Computed values

Compound	Symmetry	Case	Theory	Remark	Highest Γ-point phonon frequency [cm-1]	observed
La3GaC	Pm-3m	on the lattice of Gd3GaC	HSE06 hybrid DFT	without LO-TO splitting	168	-
Ba2 Cu1 Ni1 O4	C2/m	-1% (001) biaxial strain	HSE06 hybrid DFT	without LO-TO splitting	587	-
MgHg2WN4	I-42m	-	DFT (PBEsol)	without LO-TO splitting	859	-
ordered InAs0.75Sb0.25	R3m	-	MACE-MPA-0 (machine-learned potential)	without LO-TO splitting	206	-
wolframite-type NiMoO4	P2/c	-2% biaxial strain in the (001) plane	r2SCAN meta-GGA	not the ground state; without LO-TO splitting	851	unstrained NiMoO4 (P2/c): highest zone-centre phonon = 852 cm⁻¹ (polycrystal, 295 K, Raman spectroscopy)
Ti	P6/mmm	-2.4% uniaxial strain along [1-100]	spline MEAM (force field)	without LO-TO splitting	219	-
2H delafossite AuAlO2	-	-	DFT (PBEsol)	without LO-TO splitting	773	-
ordered In0.8Ga0.2Sb	R3m	-	PET-MAD-S 1.6 (machine-learned potential)	without LO-TO splitting	205	-
spinel Ni2GeO4	-	-2% (001) biaxial strain	r2SCAN meta-GGA	without LO-TO splitting	761	-
B1 C2 Mg2	I4/mmm	-	r2SCAN meta-GGA	without LO-TO splitting	1488	-
Hf1 Sc2 Se4	Cmmm	at the lattice parameters of Sc2HfS4	DFT (PBEsol)	without LO-TO splitting	348	-
N2 O1 Sn1 Ti4	P-6m2	-	DFT (PBEsol)	without LO-TO splitting	642	-